Calculated properties

Calculations on Ga2 N4 Sr3 in #52 with DFT-r2SCAN yield a bulk modulus of 89 GPa.
Calculations on As1 K1 Mg1 O4 in #148 with DFT-r2SCAN yield a bulk modulus of 65 GPa.
With DFT-r2SCAN, we obtain for B2 Co3 Hf1 in #191 a bulk modulus of 273 GPa.
With DFT-r2SCAN, we obtain for As2 Nb1 Ni1 in #62 a bulk modulus of 159 GPa.
Calculations on alpha-RhBi2 with r2SCAN+rVV10 yield a bulk modulus of 98 GPa.
With r2SCAN+rVV10, we obtain for ordered GeTe0.25Se0.75 in #160 a bulk modulus of 37 GPa. When GeTe0.25Se0.75 (alloy, P63mc) is measured, the bulk modulus is 20 GPa (synchrotron powder XRD in a diamond anvil cell).
With DFT-r2SCAN, we obtain for Mg1 Ru4 Si3 in #123 a bulk modulus of 243 GPa.
Calculations on Pb1 Te2 in #140 with DFT-r2SCAN yield a bulk modulus of 40 GPa.
With DFT-PBEsol, we obtain for B1 S3 Tm4 in #166 a bulk modulus of 100 GPa.
With r2SCAN+U, we obtain for InCr(BO3)2 in R-3 a bulk modulus of 193 GPa.
With DFT-r2SCAN, we obtain for Al1 Ti8 in #63 a bulk modulus of 119 GPa.
Calculations on epsilon-FeSi in P213 with DFT-r2SCAN yield a bulk modulus of 197 GPa. Experimentally, it has a bulk modulus of 184.7 GPa (B20, powder, 300 K, X-ray diffraction in diamond anvil cell).